DFT results

Si: silicon with 1 C and 2 H added, structure b1b8bf by PBEsol → total energy change from the initial state 0.96 eV
LuAcAg2 (space group Fm-3m) by r2SCAN meta-GGA → calculated band gap 0.00 eV
cubic perovskite CsPbF3 by r2SCAN meta-GGA → mean atomic volume 22.6 Å^3/atom; vs lab value: volume 22.12 Å³/atom (diffraction)
LuAu4 (space group I4/m) by r2SCAN+rVV10 → E_form -0.62 eV atom⁻¹
CeRh(110) (space group #221) by DFT (PBE) → vacuum work function 2.82 eV
HfO2: monoclinic HfO2 with 2 Al and 2 H added, and 2 Hf and 1 O removed, in charge state +2, structure ff20cb by PBEsol → total energy change from the initial state -0.95 eV
Ca3Be4Zn2As6 (space group P-3m1) by HSE06 hybrid DFT → calculated band gap 1.12 eV
NaYPo2 (space group #166) by r2SCAN+rVV10 → density ρ 6.59 g/cm3, energy relative to the most stable decomposition products -90 meV per atom, cohesive energy of the solid 3.88 eV atom⁻¹